Within PBE, copper(I) thiocyanate (CuSCN) in P6_3mc, No. 186 is found to have a volume of 17.7 Å³ per atom. In experiments on CuSCN (Pbca), the volume is 16.53 Å³/atom (diffraction). Y2HgGa3 in Fmmm, No. 69 (treated as non-magnetic) was studied in r2SCAN, where its volume equals 21.4 Å³ per atom.